DFT results

Calculations on LuY₂Cu (P4/mmm, #123) with GGA-PBEsol yield a heat of formation of -0.1 eV per atom.
With HSE06, we obtain for Mg₂AlGa₃O₈ (Cm, #8) a maximum phonon frequency at Γ (simulation cell) of 755.1 1/cm and a ΔE_mix vs. Cmcm MgAl₂O₄ and Cmcm MgGa₂O₄ of 5.346 meV atom⁻¹.
Calculations on Pb2Be4S3Se3 (P3m1) with r2SCAN+rVV10 (remark: doubtful: it includes the strain energy of another functional's geometry) yield a heat of formation of -0.7 eV per atom.
Calculations on Ba2CuAuO4 (P4/mmm) (-3% biaxial strain in the (100) plane, other dimensions held) with HSE06 yield a density of states N(E) averaged over approximately EF ± 0.2 eV of 0.202 states/eV per atom, a highest spin magnetic moment among all atomic sites of 0.588 Bohr magnetons, an E_strained − E_unstrained of 12.01 meV atom⁻¹ and an average in-plane stress (σxx + σyy)/2 (tensile > 0) of -6.822 GPa.
With r²SCAN, we obtain for NbNi₂Al₃ (P4/mmm, #123) a calculated band gap Eg of 0.0 eV.
Calculations on TaNbPt₈ (P4/m, #83) with HSE06 yield a calculated band gap Eg of 0.0 eV.
With rigid-ion Morse (force field), we obtain for MgZn2O3 (I-4m2) (at 5 GPa) a mean atomic volume of 11 Å³/atom.
Calculations on NaCl (P4₂/mnm, #136) with HSE06 yield a heat of formation of -1.9 eV per atom. When NaCl (Fm-3m) is measured, the formation enthalpy is -411.2 kJ/mol (298 K, Kubaschewski thermochemical tables).
Calculations on SrPdAg₄ (P-6m2, #187) with r²SCAN yield a lowest optical phonon frequency at Γ (imaginary shown as negative) of 57.52 1/cm.
Calculations on Cs₃TaS₂Se₂ (Fmm2, #42) (+1% biaxial strain parallel to (001)) with GGA-PBEsol yield a mean atomic volume of 38 Å³/atom.
Calculations on KAgC2 (P4/mmm) (-0.75% biaxial strain in the (110) plane) with PET-OMat-S (machine-learned potential) yield a lowest optical phonon frequency at Γ (imaginary shown as negative) of 68.30 1/cm.
With PET-MAD-S 1.6 (machine-learned potential), we obtain for BeHg₂Te₃ (P3m1, #156) a G_VRH of 16.40 GPa, a Young's modulus (Voigt–Reuss–Hill average) of 43.61 GPa, a C11 of 61.29 GPa, a C12 of 29.57 GPa, a C13 of 29.58 GPa and a C33 of 89.93 GPa.
Calculations on MgSnPSb (I2₁2₁2₁, #24) with PET-OMAD-S (machine-learned potential) yield a heat of formation of -0.2 eV per atom.
Calculations on Mg₄AuGa (I422, #97) with GGA-PBEsol yield a mean atomic volume of 20 Å³/atom.
With r2SCAN+rVV10, we obtain for hexagonal BN a calculated band gap Eg of 4.7 eV. Experimentally, it has a band gap of 5.97 eV (hexagonal, bulk).
With PET-OMat-S (machine-learned potential), we obtain for ZnSiAs₂ (R3m, #160) (at 4.5 GPa) (remark: without LO-TO splitting) a top zone-centre optical mode of 443 1/cm.
Calculations on Zn2Ga2O5 (R3m) (-1.5% biaxial strain in the (10-10) plane) with GGA-PBEsol yield a mean atomic volume of 11 Å³/atom.
With SevenNet-l3i5 (machine-learned potential), we obtain for Ag2In2SeS3 (C2) (+1.5% biaxial strain in the (001) plane) an E_strained − E_unstrained of 2.240 meV atom⁻¹ and an average in-plane stress (σxx + σyy)/2 (tensile > 0) of 0.909 GPa.
With r2SCAN+D4, we obtain for PSF₃ (Pmn2₁, #31) an electron band mass of 0.62 m_0.
With MACE-MPA-0 (machine-learned potential), we obtain for Sc₄GeSe₂P (P2/m, #10) a mean atomic volume of 20 Å³/atom.
With vdW-DF2, we obtain for InTaO₄ (F-43m, #216) a heat of formation of -2.3 eV per atom.
Calculations on InZnGa₆ (P4/mmm, #123) with vdW-DF3-opt1 (remark: doubtful: it includes the strain energy of another functional's geometry) yield a heat of formation of 0.0 eV per atom.
With M08-SO, we obtain for PbAg2S2 (P-3m1) a calculated band gap Eg of 2.9 eV.
Calculations on Pb₄SnTe₅ (Immm, #71) with r2SCAN0+SOC yield a mean atomic volume of 34 Å³/atom.
Calculations on VCr3Se5S (P1) with MACE-MPA-0 (machine-learned potential) yield a polycrystalline shear wave velocity of 2.696 km s⁻¹ and a Debye temperature from elastic constants of 327.2 K.
Calculations on ScInSb2S6 (R3m) with GW (G0W0 from PBEsol) yield a calculated band gap Eg of 1.1 eV.
With HSE06, we obtain for Sc₂S (P-3m1, #164) (with the lattice vectors of Sc₂Se) a calculated band gap Eg of 0.0 eV.
Calculations on NiCu₃Ag₂ (P-3m1, #164) (+2% strain along [0001], no Poisson relaxation) with r2SCAN+SOC yield a density of states N(E) averaged over approximately EF ± 0.2 eV of 0.456 states/eV per atom, an E_strained − E_unstrained of 3.768 meV atom⁻¹ and an axial stress under uniaxial loading (tensile positive) of 4.120 GPa.
Calculations on La₂ZnPtO₆ (R-3, #148) with r²SCAN yield a lattice parameter along the a axis of 5.708 angstrom, a unit cell dimension c of 13.31 angstrom, a ρ of 8.414 g/cm³ and a mean nearest-neighbour (NN) spacing of 2.097 angstrom.
With GGA-PBEsol, we obtain for Al₂NP (Cm, #8) a Debye temperature from elastic constants of 661.1 K.
With HSE06+D3, we obtain for montroydite (HgO) (Pnma) (-1% biaxial strain in the (001) plane) a calculated band gap Eg of 2.6 eV. When unstrained HgO (Pnma) is measured, the band gap is 2.15 eV (300 K).
With MACE-MPA-0 (machine-learned potential), we obtain for Ta2TiMoP4 (Pmm2) a G_VRH of 109.3 GPa, a Young's modulus (Voigt–Reuss–Hill average) of 272.4 GPa, a ν (Hill average) of 0.246, a longitudinal wave velocity of the polycrystalline aggregate of 6.090 km s⁻¹, a polycrystalline shear wave velocity of 3.535 km s⁻¹ and a Debye temperature from elastic constants of 474.2 K.